Computed values

Calculations on FeCo4Pd5PtCu in #6 with r2SCAN yield a volume of 13.4 Å^3/atom.
Measurements on Cs2WBr6 (Fm-3m) find a volume of 34.34 Å³/atom (diffraction). Calculations on Cs2WBr6 (cesium hexabromotungstate(IV)) in #225 with AM05 yield a volume of 34.6 Å^3/atom.
Calculations on W4Re3MoSn4 in #38 with PBEsol yield a volume of 18.1 Å^3/atom.
With PBEsol, we obtain for ordered ZnSe0.75Te0.25 in #121 a volume of 23.6 Å^3/atom.
With PBEsol, we obtain for Sr2PtAl in R3m a volume of 32.8 Å^3/atom.
With r2SCAN, we obtain for ordered Hg0.5Zn0.5Se in #122 a volume of 25.9 Å^3/atom.
With r2SCAN, we obtain for BaCaAg2TeSF2 in Imm2 a volume of 21.2 Å^3/atom.
With HISS, we obtain for ZrTiSi2Te2 in #99 (remark: doubtful: it relaxed to a cell whose proportions differ from the given one's by over 8%) a volume of 21.5 Å^3/atom.
With PBEsol, we obtain for Ca12Sn3SiO4 in #229 a volume of 21.4 Å^3/atom.
Measurements on MoNi3 (Pmmn) find a volume of 11.90 Å³/atom (diffraction). With PET-OMat-S (machine-learned potential), we obtain for MoNi3 in #59 a volume of 11.8 Å^3/atom.
Calculations on Hf2Ru in P4/mmm with PET-OMat-S (machine-learned potential) yield a volume of 18.7 Å^3/atom.
With PBEsol, we obtain for TiAu8 in #139 a volume of 16.8 Å^3/atom.
Calculations on RuPSe in P21/c with PBEsol yield a volume of 16.0 Å^3/atom.
Calculations on KVF2Cl2 in #123 with PET-OMat-S (machine-learned potential) yield a volume of 21.6 Å^3/atom.
With r2SCAN, we obtain for Na2Li2HfO4 in C2/m a volume of 11.8 Å^3/atom.
With PBEsol, we obtain for Sc12Ga2AlZn in #44 a volume of 20.5 Å^3/atom.